DFT-r2SCAN gives the 121Sb Mössbauer spectrum of KSbO3 in Pn-3 a Sb isomer shift δ (vs. InSb) of 8.08 mm/s, an eQV_zz(Sb) of -2.44 mm/s, an electric field gradient (EFG) Vzz at antimony nuclei of 5.57 ×10²¹ V/m² and an asymmetry parameter of the electric field gradient at Sb of 0.74.
DFT-r2SCAN gives Cu3Ru4O12 in Im-3 an average volume per atom of 10.4 Å³/atom.
r²SCAN shifted to the HSE06 gap gives Zn2NF in I-42d a theoretical E_onset − Eg of 0.10 eV, a direct absorption edge (α = 10 μm⁻¹) of 3.11 eV, an optical absorption coefficient for vertical transitions at a wavelength of 589 nm of 0.00 per μm and an ideal PCE at 0.5 μm absorber thickness (direct transitions only) of 12.7 %.
r²SCAN+rVV10 predicts that tetragonal Rb₂CaCdAs₂ in #115 has an in-plane (ab) electron effective mass of 0.14 m₀ and a conduction-band effective mass along c of 0.20 m₀.
r²SCAN+rVV10 predicts that triclinic Tl₂CuI₂F₂ in #2 has a magnetization M of 0.00 μB/atom.
r²SCAN+rVV10 predicts that triclinic C₂₈H₂₂N₂O₁₈Sm₂ in #2 has a formation energy per atom of -0.75 eV atom⁻¹.
r²SCAN+U gives Rb2SrU2O7 in I4/mmm an average electron effective mass of 4.70 m₀.
DFT-r2SCAN gives monoclinic CuAs₂O₆ in #15 an electron effective mass me* at 10° from a of 3.0 m₀, an electron m* (∥ b) of 3.8 m₀ and an electron effective mass at 10° from the normal to the ab plane of 17 m₀.
DFT-r2SCAN predicts that orthorhombic ZrNbCo in #69 has an average volume per atom of 16.6 Å³/atom.
DFT-r2SCAN gives hexagonal ScCu₃Al₂ in #194 an average volume per atom of 14.5 Å³/atom.
DFT-r2SCAN predicts that tetragonal VCo₃Pt₁₂ in #123 has a V spin moment magnitude (with SOC) of 1.35 μB, a Co spin moment magnitude (with SOC) of 2.31 μB and a total spin magnetization with SOC of 10.19 μB per formula unit.
DFT-r2SCAN predicts that trigonal Rb₃K(TeO₃)₂ in #164 has a splitting of the top two valence bands of 0.00 eV.
DFT-r2SCAN predicts that rhombohedral PdPtAuB in #160 has an imaginary part of the interband dielectric function at 3 eV of 12 and an imaginary part of the interband dielectric function at 5 eV of 7.8.
DFT-r2SCAN gives PrNi3 in R-3m an average volume per atom of 15.0 Å³/atom.
DFT-r2SCAN gives orthorhombic Mg₄ZnGa₂ in #63 an imaginary part of the interband dielectric function at 3 eV of 9.5 and an imaginary part of the interband dielectric function at 5 eV of 1.7.
DFT-r2SCAN gives tetragonal ZnIn₂Ga₂ in #127 a Bader volume averaged over Zn sites of 18.3 Å^3, a Bader volume averaged over In sites of 24.9 Å^3 and a Bader volume averaged over Ga sites of 19.4 Å^3.
r²SCAN+rVV10 predicts that the 119Sn Mössbauer spectrum of orthorhombic La₄SnTe₂S in #74 has a δ(Sn) relative to CaSnO₃ or SnO₂ of 1.99 mm/s, a quadrupole splitting (QS) at the Sn site of 0.12 mm/s, an electric field gradient (EFG) Vzz at tin nuclei of -1.43 ×10²¹ V/m² and an asymmetry parameter of the electric field gradient at Sn of 0.47.
DFT-HSE06 gives trigonal CaGa₂Si₂ in #164 a theoretical band gap of 0.00 eV.
r²SCAN+rVV10 gives orthorhombic Fr₂NaInBi₂ in #72 a Bi quadrupolar coupling constant CQ (absolute value) of 511 MHz and a Bi NQR frequency ν_NQR (highest line) of 85.2 MHz.
r²SCAN+rVV10 predicts that triclinic C₁₅H₁₃N₃OS₂ in #2 has a distance to the convex hull of 199 meV atom⁻¹, a cohesive energy of 5.05 eV atom⁻¹ and a crystallographic density Dx of 1.47 g/cc.
DFT-r2SCAN predicts that Sc8GaS4 in I4/m has an average volume per atom of 20.1 Å³/atom.
DFT-r2SCAN gives Ba5Ge3 in P4/ncc an average volume per atom of 38.2 Å³/atom. Experimentally, it has a volume of 37.54 Å³/atom (298 K, diffraction).
r²SCAN+U+rVV10 gives CsCdVBr6 in C2 an asymptotic Curie temperature of -3.3 K.
r²SCAN+rVV10 shifted to the HSE06 gap gives monoclinic NdYBr₃ in #12 a RI (long-wavelength limit) of 2.79, a high-frequency dielectric constant ε∞ of 7.76, a 589 nm refractive index of 2.32, an optical anisotropy Δn in the long-wavelength limit of 0.334, a birefringence (λ = 589 nm) of 0.553 and a direct absorption edge (α = 1 μm⁻¹) of 1.22 eV.